Calculations on silver tetracyanoborate (AgBC4N4) (space group P-43m, #215) (uniaxial [001] strain of +0.8%) with LDA (remark: doubtful) yield a hole mass (harmonic mean over directions) of 5.385 m_e.

Calculations on Ca4Al2Ge2AsP (space group Pm, #6) with r2SCAN yield a calculated smallest direct gap of 0.210 eV.

Calculations on trirutile-type magnesium tantalate (-4.5% isotropic strain within the (001) plane) with TPSS yield a calculated smallest direct gap of 3.192 eV. In the lab, MgTa2O6 (P42/mnm) shows an optical gap of 4.28 eV (at an unstated temperature, from the absorption edge in transmission, on a single crystal).

With r2SCAN, we obtain for Mn2VO5 (space group C2/c, #15) a net moment of 1.12 μB/atom.

Calculations on Co4PdCu (space group P-6, #174) (uniaxial [11-20] strain of +1.6%) with EAM (force field) yield an energy relative to the unstrained cell of 1.309 meV/atom and a uniaxial stress, positive in tension of 2.216 GPa.

Calculations on Pt4In3Tl (space group Fmmm, #69) with PET-OMAD-S (machine-learned potential) (remark: doubtful: it relaxed to a cell whose proportions differ from the given one's by over 8%) yield a volume of 17.8 Å³/atom.

With PBEsol, we obtain for cubic CsPbBr3 (space group Pm-3m) (+0.5% uniaxial strain along [110]) a volume of 40.7 Å³/atom. Measurements on unstrained CsPbBr3 (Pm-3m) find a volume of 40.45 Å³/atom (diffraction).

Calculations on WV3C2N2 (space group P-6m2, #187) (in the CrV3C2N2 lattice) with PBEsol+DMFT yield a largest lasting moment of a d shell in the paramagnet of 0.268 μB, a largest instantaneous moment of a d shell of 1.772 μB and a mass enhancement of the quasiparticles of 1.312.

With mBJ, we obtain for Ag4In4S6TeSe (space group P1, #1) a calculated smallest direct gap of 1.311 eV.

With r2SCAN+D3(BJ), we obtain for C14H8Hg2I4S6 (space group P-1, #2) (+0.75% isotropic strain within the (001) plane) a volume of 18.2 Å³/atom. Measurements on unstrained C14H8Hg2I4S6 (P-1) find a volume of 17.91 Å³/atom (100 K, diffraction).

Calculations on SiS (space group Cmc21) with rVV10 yield a longest distance from S to its first shell of neighbours of 2.180 Å.

With HSE06, we obtain for TlVF6 (space group R-3, #148) (in the TlCrF6 lattice) (remark: doubtful) a calculated band gap of 3.04 eV.

With OFR2, we obtain for CaAu5Ga2 (space group Immm, #71) (remark: doubtful: it includes the strain energy of another functional's geometry) an energy of formation of -0.37 eV/atom.

With PBEsol, we obtain for inverse Heusler Fe2CoGe ((110) biaxial strain, ε∥ = +2%, ε⊥ = 0) a density of states within about 0.2 eV of the Fermi level of 0.546 states/eV per atom, a mean Fermi velocity of 3.491 10⁵ m/s, a spin polarisation near the Fermi level of 14.67 %, a largest spin moment on one atom of 2.656 μB, a magnetocrystalline anisotropy (positive for an easy axis) of -0.006 meV/atom and a magnetocrystalline anisotropy per volume (positive for an easy axis) of -0.080 MJ/m³.

Calculations on TlI-type tin monosulfide (-2% isotropic strain within the (010) plane) with LMBJ yield a mean electron mass of 0.29 m_e. In the lab, unstrained SnS (Pnma) shows an electron mass of 0.45 m_e (density-of-states, approximate).

With N12, we obtain for Tl2TaCl2Br4 (space group C2/m, #12) (remark: doubtful: it includes the strain energy of another functional's geometry) an energy of formation of -0.91 eV/atom.

Calculations on Pt2NiAgCo8 (space group P2/m, #10) with MACE-MPA-0 (machine-learned potential) yield a lowest optical phonon at the zone centre (negative if imaginary) of 74.05 cm⁻¹.

Calculations on W4Te5S3 (space group Cm) with PET-OMat-S (machine-learned potential) (remark: doubtful: it includes the strain energy of another functional's geometry) yield an energy of formation of -0.33 eV/atom.

Calculations on C14H10B2Cl4O4 (space group P-1, #2) with r2SCAN+D3(BJ) yield a lowest optical phonon at the zone centre (negative if imaginary) of 52.17 cm⁻¹.

Calculations on RbY2TlSe4 (space group P-6m2, #187) (+1% isotropic strain within the (11-20) plane) with PBEsol yield a calculated smallest direct gap of 2.423 eV.

Calculations on AlGaNb2O8 (space group Cm, #8) with PBEsol yield a volume of 12.1 Å³/atom.

Calculations on Ti2Al (space group Cmcm, #63) with PBEsol yield an elastic Debye temperature of 528.7 K.

With LDA, we obtain for titanium digermanide (TiGe2) (space group P6_222, #180) a density of states within about 0.2 eV of the Fermi level of 0.474 states/eV per atom.

Calculations on LaScPd2InGa (space group P2/m) with PBEsol yield a volume of 20.5 Å³/atom.